Calculated properties

| Formula | Space group | Case | Functional | Remark | Result | expt. |
|---|---|---|---|---|---|---|
| orthorhombic MnFe2Co2Ni7 | Amm2, No. 38 | under biaxial strain of -3.6% in the (001) plane | SevenNet-0 (machine-learned potential) | - | energy relative to the unstrained structure 26.22 meV per atom; avg. in-plane stress (+ = tension) -11.32 GPa | - |
| CdZnMn4O8 | F222 | +3% biaxial strain in the (001) plane, other dimensions held | GGA-PBEsol | - | calculated band gap 0.8 eV | - |
| YAuOTe | P3m1 | - | MACE-MPA-0 (machine-learned potential) | - | volume per atom 24 Å^3/atom | - |
| trigonal ordered In0.5Ga0.5Sb | P3m1, No. 156 | +1.5% [1-100] uniaxial strain | PET-OMAD-S (machine-learned potential) | - | volume per atom 32 Å^3/atom | - |
| ZrSi4N5 | R-3m | - | MACE-MPA-0 (machine-learned potential) | without LO-TO splitting | highest phonon wavenumber at q = 0 (without LO–TO splitting) 666 cm⁻¹ | - |
| tetragonal ordered Mg0.5Zn0.5O | I4_1/amd, No. 141 | -0.5% [100] uniaxial strain | rigid-ion Morse (force field) | - | volume per atom 9 Å^3/atom | - |
| YSc3In2N6 | Cm | - | MACE-MPA-0 (machine-learned potential) | without LO-TO splitting | highest phonon wavenumber at q = 0 (without LO–TO splitting) 571 cm⁻¹ | - |
| monoclinic Ta3NbCr2N6 | Pm, No. 6 | AFM, alternating (001) planes | GGA-PBE | - | mass per unit volume 10.57 g/cc; average distance from each atom to its closest neighbor 2.057 Å | - |
| SnSSe | P63mc | - | PBE0@PBE | - | calculated lowest direct band-gap energy E_dir 2.298 eV | - |
| wurtzite gallium antimonide | P6_3mc, No. 186 | Cmc2₁ starting structure | PET-MAD-S 1.6 (machine-learned potential) | - | heat of formation -0.2 eV per atom | GaSb (F-43m): formation enthalpy = -41.9 kJ/mol, or -0.217 eV per atom |
| monoclinic ZrTa3WC5 | Cm, No. 8 | under biaxial strain of +1.5% in the (010) plane | GGA-PBEsol | - | cell parameter a 10.62 Å; lattice parameter b 3.122 Å; cell length c 7.853 Å; mass per unit volume 12.86 g/cc; average distance from each atom to its closest neighbor 2.207 Å; shortest bond length from C to its first coordination sphere 2.184 Å | - |
| fluorite titanium dioxide | - | - | PBE+U | doubtful: it includes the strain energy of another functional's geometry | relative total energy (P6422 phase taken as zero) 200.8 meV per atom | - |
| GeSb2Se4 | - | sheet, +2.4% biaxial strain in its plane | optB86b-vdW | doubtful | work function 5.2 eV | - |
| hexagonal sodium selenide (Na2Se) | P6_3/mmc, No. 194 | - | GGA-PBE | - | bulk elastic modulus 24 GPa | - |
| BaSrTi2O6 | Cm | - | HSE03 | - | calculated lowest direct band-gap energy E_dir 3.496 eV | BaSrTi2O6 (alloy, Pm-3m): smallest direct gap = 3.96 eV (film, optical transmittance) |
| monoclinic CoNi3Si4 | Pm, No. 6 | pressure: 12 GPa | WC | - | average DOS within approximately ±0.2 eV of the Fermi level 0.285 states/eV per atom | - |
| cubic hafnium diselenide (HfSe2) | Pa-3, No. 205 | - | PBE+D3(BJ) | - | G_VRH 33.26 GPa; isotropic Young's modulus in the Voigt–Reuss–Hill (VRH) scheme 89.13 GPa; E − E_1T 292.7 meV per atom; Poisson's ratio from the Hill-averaged bulk and shear moduli 0.340; aggregate compressional wave velocity V_P 4.140 km s⁻¹; shear sound speed (polycrystalline) 2.038 km s⁻¹ | - |
| AgCu2In | F-43m | - | DFT-LDA | - | heat of formation 0.1 eV per atom | - |
| Mg2MoN2I | P-6m2 | - | revPBE | - | average DOS within approximately ±0.2 eV of the Fermi level 0.469 states/eV per atom | - |
| monoclinic hafnium oxide | - | biaxially strained by -2.25% in the (001) plane, cell otherwise fixed | GGA-PBEsol | - | average electron effective mass 1.09 m₀ | - |
| orthorhombic Fe2PtNi | Cmmm, No. 65 | - | EAM (force field) | without LO-TO splitting | highest phonon wavenumber at q = 0 (without LO–TO splitting) 270 cm⁻¹ | - |
| gallium selenide (GaSe) | - | sheet, in-plane ε_xx = ε_yy = +1.2% | DFT-LDA | - | calculated band gap 1.7 eV | - |
| trigonal NbSiC2 | P3m1, No. 156 | under biaxial strain of -0.8% in the (0001) plane | PET-OMat-S (machine-learned potential) | - | energy relative to the unstrained structure 1.652 meV per atom; avg. in-plane stress (+ = tension) -2.724 GPa | - |
| hexagonal LiCdSn | P6_3/mmc, No. 194 | - | GGA-PBE | - | mass per unit volume 5.713 g/cc; average distance from each atom to its closest neighbor 2.983 Å; cell parameter a 4.906 Å; cell length c 6.639 Å; ⟨d_NN⟩ (Cd site, 11-fold coordination) 3.167 Å | - |
| Ta6CN2 | P312 | -1.6% biaxial strain in the (10-10) plane | r2SCAN meta-GGA | - | calculated band gap 0.0 eV | - |
| SrAl4O7 | C2/c | -1.2% uniaxial strain along [100] | CHGNet 0.3.0 (machine-learned potential) | - | energy relative to the unstrained structure 0.595 meV per atom; uniaxial stress σ (positive in tension) -1.126 GPa | - |
| cubic HfFeSe | F-43m, No. 216 | -1.2% [111] uniaxial strain | GGA-PBEsol | - | cell parameter a 5.730 Å; mass per unit volume 11.06 g/cc; average distance from each atom to its closest neighbor 2.458 Å; shortest bond length from Se to its first coordination sphere 2.454 Å; maximum distance from Se to its first-shell neighbors 2.490 Å; average strain perpendicular to the loading direction 0.386 % | - |
| B2 HfCo | - | - | GGA-PBE | - | net magnetic moment μ 0.5 μ_B/atom | - |
| trigonal Hg2Zn2S3Se | P3m1, No. 156 | - | GGA-PBE | - | heat of formation -0.4 eV per atom | - |
| LuTaCl8 | P2 | - | GGA-PBEsol | doubtful | hole eff. mass (directional harmonic avg.) 2.207 m₀ | - |
| wurtzite mercury telluride | P6_3mc, No. 186 | under biaxial strain of -1.5% in the (11-20) plane | Stillinger-Weber (force field) | - | volume per atom 33 Å^3/atom | unstrained HgTe (F-43m): volume = 34.01 Å³/atom (diffraction) |
| tetragonal TaWC2 | P4/mmm, No. 123 | in the TaNbC2 lattice | PET-OMat-S (machine-learned potential) | - | C44 127.9 GPa; Poisson's ratio from the Hill-averaged bulk and shear moduli 0.262; aggregate compressional wave velocity V_P 5.803 km s⁻¹; shear sound speed (polycrystalline) 3.298 km s⁻¹; Debye temperature Θ_D from the average sound velocity 486.1 K | - |